crystal & symmetry & system & functional & remark & theoretical VBM–CBM gap [eV] & measured \\
\hline
GaInPSb & R3m & under uniaxial strain of +2.25% in the [0001] direction & r²SCAN & - & 0.00 & - \\
N2TaW & Imm2 & under biaxial strain of +1.5% in the (001) plane & PBE & - & 0.00 & - \\
InNa5S4 & P21/m & - & PBEsol+D3(BJ) & - & 1.97 & - \\
AlGaO3 & R3c & - & HSE06@PBE & - & 5.36 & AlGaO3 (alloy, R-3c): band gap = 6.45 eV (film, XPS energy-loss onset) \\
SSe3W2 & P3m1 & under biaxial strain of -2.4% in the (0001) plane & GFN1-xTB (tight binding) & doubtful: it relaxed to a cell whose proportions differ from the given one's by over 8% & 1.26 & - \\
NbC & P63/mmc & - & TPSS & - & 0.00 & NbC (NaCl type, Fm-3m): band gap = 0 eV (a metal, no gap) \\
As3Nb4P5Ta4 & Pm & under uniaxial strain of -0.8% in the [100] direction & WC & - & 0.00 & - \\
theta-Ni2Si & P63/mmc & - & revPBE & - & 0.00 & Ni2Si (Pnma): band gap = 0 eV (metallic, no gap) \\
AsCrSe4 & - & 2D form, ε_biax = +3% in plane & LDA & - & 0.00 & - \\
Cu2O & Pn-3m & - & PBEsol & - & 0.60 & band gap = 2.16 eV \\
quartz (O2Si) & P3121 & under biaxial strain of +2% in the (0001) plane & GW (G0W0@PBE) & - & 8.61 & unstrained O2Si (quartz, P3121): band gap = 9.0 eV (approximate) \\
Pb5Se7Sn3Te & Pm & - & TASK & - & 0.66 & - \\